Simulation summary

Within HSE06, Ge3Te2Se in P-3m1 is found to have a computed band gap of 0.4 eV.
TbPO4 (terbium orthophosphate) in #14 was studied in HSE06 (remark: 4f levels left out), where its computed band gap equals 7.8 eV.
Sc2(SO4)2(SeO4) in Pc was studied in HSE06, where its computed band gap equals 6.2 eV.
Within r2SCAN, IrIn5 in #140 is found to have a computed band gap of 0.0 eV.
Within HSE06, rocksalt lead(II) selenide is found to have a computed band gap of 0.8 eV. When it is measured, the band gap is 0.27 eV (powder, diffuse reflectance).
Within HSE06, brownmillerite-type Sr2In2O5 is found to have a computed band gap of 2.3 eV.
Within DD-r2SCANH with spin-orbit coupling, ThSiO4 in I41/amd is found to have a computed band gap of 8.4 eV.
Within r2SCAN, Ca2HfO4 in #138 is found to have a computed band gap of 4.3 eV.
Within HSE06, GaAlO2 in #46 is found to have a computed band gap of 2.1 eV.
Tl2Ag2SnTe4 in #13 was studied in r2SCAN, where its computed band gap equals 0.0 eV.
Ag2MgGeTe4 in #121 was studied in HSE06, where its computed band gap equals 0.8 eV.
Ti(SeO3)2 in #14 was studied in HSE06 with spin-orbit coupling, where its computed band gap equals 4.3 eV.
In4Te3 in Pnnm was studied in HSE06, where its computed band gap equals 0.5 eV. Experiment gives it a band gap of 0.48 eV (In4Se3 type, orthorhombic, direct).
CaSb2Te4 in R-3m was studied in HSE06, where its computed band gap equals 0.7 eV.
Within HSE06, Mg4Sb2O9 in #165 is found to have a computed band gap of 4.8 eV.
Al2(CN2)3 in #167 was studied in DD-RSH-CAM, where its computed band gap equals 5.5 eV.
Within HSE06 with spin-orbit coupling, Bi2MoO6 in #64 is found to have a computed band gap of 1.0 eV. In experiments on Bi2MoO6 (Pca21), the band gap is 2.7 eV (direct, approximate).
CeTh3O8 in #166 was studied in HSE06, where its computed band gap equals 3.6 eV.
Tm6MnSn2S14 in #143 was studied in HSE06 (remark: 4f levels left out), where its computed band gap equals 2.3 eV.
Within HSE06, Ag2HgSnTeS3 in #1 is found to have a computed band gap of 0.9 eV.
Within DD-RSH-CAM with spin-orbit coupling, Zn3WN4 in Pmn21 is found to have a computed band gap of 4.2 eV. In experiments on it, the band gap is 4.0 eV (powder, diffuse reflectance).
Within HSE06, CaFe2O4-type BaLa2O4 is found to have a computed band gap of 4.5 eV.
Within HSE06, Cd5Te4S in #160 is found to have a computed band gap of 1.1 eV.
Within HSE06+D3, ZnAlAsS in #160 is found to have a computed band gap of 2.3 eV.
Within r2SCAN, Y8As3S4 in #12 is found to have a computed band gap of 0.0 eV.
fresnoite-type K2V3O8 was studied in r2SCAN+U, where its computed band gap equals 1.7 eV. When it is measured, the optical gap is 0.5 eV (in the basal plane, ab-plane reflectance with Kramers-Kronig analysis).
chalcopyrite AGS was studied in HSE06, where its computed band gap equals 2.2 eV. As measured, AgGaS2 (I-42d) has a band gap of 2.62 eV (298 K).
Within HSE06, Sn4GeTe4Se in #160 is found to have a computed band gap of 0.3 eV.
Within r2SCAN0, La2O2(O2) in #11 (NSP calculation) is found to have a computed band gap of 6.2 eV.
Ca4Sb2O9 in #165 was studied in HSE06, where its computed band gap equals 4.9 eV.
K2Cu3GaSe4 in #21 was studied in r2SCAN+rVV10, where its computed band gap equals 0.9 eV.
NaNbN2 in #166 was studied in r2SCAN, where its computed band gap equals 1.3 eV.